Simulation summary

[DFT (LDA)] ordered Sc0.4In0.2Ga0.4N [R-3m], +2.25% biaxial strain in the (0001) plane: calculated smallest direct gap = 1.465 eV
[DFT-PBE] Al1 Ga1 O6 Te1 [P-42_1m]: energy of formation = -1.8 eV per atom
[rigid-ion Morse (force field)] ordered Mg0.5Zn0.5O [Pmc2_1], +1.6% uniaxial strain along [100], other dimensions held (remark: without LO-TO splitting): top optical phonon = 626 cm⁻¹
[CHGNet 0.3.0 (machine-learned potential)] Cr2 F8 In1 Li1 [I422], +2.4% biaxial strain in the (001) plane: volume = 13 Å³ per atom
[PET-OMat-S (machine-learned potential)] Cd1 F1 H1 [F-43m]: volume = 13 Å³ per atom
[MACE-MPA-0 (machine-learned potential)] ordered Hf0.5Zr0.5O2 [Cmmm]: volume = 13 Å³ per atom
[RPBE] tetragonal BaTiO3 [P4mm], -3.6% biaxial strain in the (001) plane: volume = 15 Å³ per atom [expt.: unstrained BaTiO3 (P4mm): volume = 12.86 Å³/atom (diffraction)]
[DFT (LDA)] Ni1 Pt1 Ru6 Si4 [Pm]: density of states within about 0.4 eV of the Fermi level = 0.807 states/eV per atom
[DFT (LDA)] HfSSe [P-3m1], at 4 GPa: volume = 20 Å³ per atom
[LAK] Cd2TiSnO6 [R3], +2% biaxial strain in the (0001) plane (remark: doubtful): hole mass (harmonic mean over directions) = 1.629 m_e
[DFT-PBEsol] Fe3 Mn1 [P-6m2] (remark: doubtful: it includes the strain energy of another functional's geometry): energy of formation = 0.0 eV per atom
[EAM (force field)] Co3 Fe4 Ni1 [P4/mmm], +1.5% uniaxial strain along [110], other dimensions held: energy relative to the unstrained cell = 1.585 meV/atom, uniaxial stress, positive in tension = 2.949 GPa
[DFT-PBEsol] BC8 Ge, at 3 GPa: density of states within about 0.2 eV of the Fermi level = 0.192 states/eV per atom
[DFT-PBEsol] CdMg4S5 [R3m]: hole mass (harmonic mean over directions) = 0.601 m_e
[DFT-PBE] Bi1 O4 V1 [P-4m2]: density = 7.249 g/cm³, mean distance to the nearest neighbour = 2.043 Å, lattice constant a = 3.468 Å, lattice constant c = 6.168 Å, mean distance from the V site to its 4 nearest neighbours = 1.878 Å [expt.: Bi1 O4 V1 (pucherite, Pbcn): density = 6.69 g/cm³]
[DFT-PBEsol] Al5 Ga1 P2 Sb4 [Cm], +4.5% uniaxial strain along [010]: lattice constant a = 15.33 Å, lattice constant b = 4.367 Å, lattice constant c = 9.903 Å, density = 3.935 g/cm³, mean distance to the nearest neighbour = 2.528 Å, shortest distance from Al to its first shell of neighbours = 2.445 Å
[HSE06@PBE] O3 Pb1 Zr1 [Amm2], +0.8% biaxial strain in the (001) plane: calculated smallest direct gap = 3.938 eV
[DFT (LDA)] Co2 Pd1 [P-3m1], +0.75% biaxial strain in the (0001) plane: density of states within about 0.2 eV of the Fermi level = 0.900 states/eV per atom, mean Fermi velocity = 3.643 10⁵ m/s, spin polarisation near the Fermi level = -57.08 %, largest spin moment on one atom = 1.685 μB, energy relative to the unstrained cell = 2.006 meV/atom, mean in-plane stress, positive in tension = 3.570 GPa
[DFT-PBEsol] Ni3 Pb1 Pt1 Si1 [P3m1], on the lattice of PtNi3GeSi: density of states within about 0.4 eV of the Fermi level = 0.485 states/eV per atom
[DFT-PBEsol] ordered Sn0.5Ge0.25Si0.25O2 [I-4]: energy of formation = -1.9 eV per atom
[DFT-PBE] Co1 Ni1 O2 [P2/m], -3% biaxial strain in the (010) plane: longest distance from Co to its first shell of neighbours = 2.105 Å, strain normal to the (010) plane = 4.057 %
[rigid-ion Morse (force field)] ordered Ba0.5Sr0.5TiO3 [I4mm], -2% uniaxial strain along [100] (remark: doubtful): volume = 12 Å³ per atom
[DFT (LDA)] Ir1 Mo4 Nb2 Pt1 [Pm], -0.8% uniaxial strain along [010]: density of states within about 0.2 eV of the Fermi level = 1.116 states/eV per atom, energy relative to the unstrained cell = 1.366 meV/atom, uniaxial stress, positive in tension = -3.572 GPa
[LDA (VWN)] Co1 Ru1 [R-3m] (remark: not the ground state): density of states within about 0.2 eV of the Fermi level = 1.376 states/eV per atom, mean Fermi velocity = 4.081 10⁵ m/s, spin polarisation near the Fermi level = 7.06 %, largest spin moment on one atom = 0.294 μB